DFT results

tetragonal NiCoMnF6 (nickel cobalt manganese fluoride) in P4_2nm / r²SCAN+U / magnetic moment per atom 0.00 Bohr magnetons per atom
cubic Hf-Pd-Sn compound Hf6PdSn in Pm-3 / DFT-r2SCAN / magnetic moment per atom 0.04 Bohr magnetons per atom
tetragonal La2Co3RuGe4 (lanthanum cobalt ruthenium germanide) in P-4m2 / DFT-r2SCAN / magnetic moment per atom 0.00 Bohr magnetons per atom
CaV5O7 in P21/m / r²SCAN+U / magnetic moment per atom 0.00 Bohr magnetons per atom
tetragonal Mg3B7O13S in I-4c2 / DFT-r2SCAN / magnetic moment per atom 0.04 Bohr magnetons per atom
rhombohedral Zn3Rh3O8 (zinc rhodium oxide) in R-3m / DFT-r2SCAN / magnetic moment per atom 0.00 Bohr magnetons per atom
LiCuVO4 in Imma / r²SCAN+U / magnetic moment per atom 0.00 Bohr magnetons per atom; vs measured: saturation moment per atom 0.1643 μB (single crystal, in a saturating field, along c, 1.3 K, pulsed-field magnetisation)
monoclinic La2Co2Ga2N (lanthanum cobalt gallium nitride) in C2/m / DFT-r2SCAN / magnetic moment per atom 0.00 Bohr magnetons per atom
rhombohedral Ti-Ag-Al compound Ti2AgAl3 in R-3m / DFT-r2SCAN / magnetic moment per atom 0.31 Bohr magnetons per atom
trigonal LiPdAlF6 (lithium palladium aluminum fluoride) in P-31c / DFT-r2SCAN / magnetic moment per atom 0.00 Bohr magnetons per atom
hexagonal ordered Cr2Sn0.5Ge0.5N in P-6m2 / DFT-r2SCAN / magnetic moment per atom 0.00 Bohr magnetons per atom
orthorhombic Ti-Fe-Co compound TiFe5Co6 in Cmmm / DFT-r2SCAN / magnetic moment per atom 2.07 Bohr magnetons per atom
trigonal Sr3Fe2MoO9 (strontium iron molybdenum oxide) in P-3m1 / r²SCAN+U / magnetic moment per atom 0.00 Bohr magnetons per atom
trigonal KNaOsF6 (potassium sodium osmium fluoride) in P312 / DFT-r2SCAN / magnetic moment per atom 0.22 Bohr magnetons per atom
VNiGe in P63/mmc / DFT-r2SCAN / magnetic moment per atom 0.00 Bohr magnetons per atom
tetragonal MgIrTaO6 (magnesium iridium tantalum oxide) in P4_2nm / DFT-r2SCAN / magnetic moment per atom 0.00 Bohr magnetons per atom
cubic Ca6In2NS in Fm-3m / r²SCAN+rVV10 / magnetic moment per atom 0.00 Bohr magnetons per atom
MnNi12Cu3 in P4/mmm / DFT-r2SCAN / magnetic moment per atom 0.68 Bohr magnetons per atom
RbCeCl4 in Pnma / r²SCAN+U / magnetic moment per atom 0.17 Bohr magnetons per atom
trigonal Eu2(CN2)F2 in P-3m1 / DFT-r2SCAN / magnetic moment per atom 2.00 Bohr magnetons per atom
K3Cr2P3S12 in P21/c / r²SCAN+rVV10 / magnetic moment per atom 0.00 Bohr magnetons per atom
trigonal TlMgNpCl6 (thallium magnesium neptunium chloride) in P-31c / r²SCAN+U / magnetic moment per atom 0.44 Bohr magnetons per atom
Sr8AgGa2 in Cm / DFT-r2SCAN / magnetic moment per atom 0.08 Bohr magnetons per atom
triclinic HgInF6 (mercury indium fluoride) in P-1 / DFT-r2SCAN / magnetic moment per atom 0.00 Bohr magnetons per atom
Ra2YCu2CoO7 in Pmmm / r²SCAN+U / magnetic moment per atom 0.00 Bohr magnetons per atom
tetragonal Mn-Pt compound MnPt4 in I4/m / DFT-r2SCAN / magnetic moment per atom 0.00 Bohr magnetons per atom
Ti6ZnSb in Pm-3 / DFT-r2SCAN / magnetic moment per atom 0.00 Bohr magnetons per atom
triclinic MnPO3F·2H2O in P-1 / r²SCAN+U+rVV10 / magnetic moment per atom 0.00 Bohr magnetons per atom
triclinic C10H11FeN4O3S in P-1 / r²SCAN+rVV10 / magnetic moment per atom 0.00 Bohr magnetons per atom
Tl2CeSbS4 in Imma / r²SCAN+rVV10 / magnetic moment per atom 0.00 Bohr magnetons per atom
monoclinic CaAgBr4 (calcium silver bromide) in P2_1/c / r²SCAN+rVV10 / magnetic moment per atom 0.00 Bohr magnetons per atom
trigonal RbAgPuBr6 (rubidium silver plutonium bromide) in P-31c / r²SCAN+rVV10 / magnetic moment per atom 0.00 Bohr magnetons per atom